{"formula": "monoclinic Si3CGe2", "sg": "Cm", "xc": "PBEsol", "average volume per atom [Å^3/atom]": 17.0}
{"formula": "β-Sn3N4", "xc": "PET-OMat-S+D3(BJ) (machine-learned potential)", "average volume per atom [Å^3/atom]": 16.8}
{"formula": "A-type Sm2O3", "xc": "PET-OMat-S (machine-learned potential)", "average volume per atom [Å^3/atom]": 15.0, "measured": "Sm2O3 (C2/m): volume 14.97 Å³/atom (diffraction)"}
{"formula": "trigonal HfTeSe", "sg": "P3m1", "xc": "LDA", "average volume per atom [Å^3/atom]": 25.6}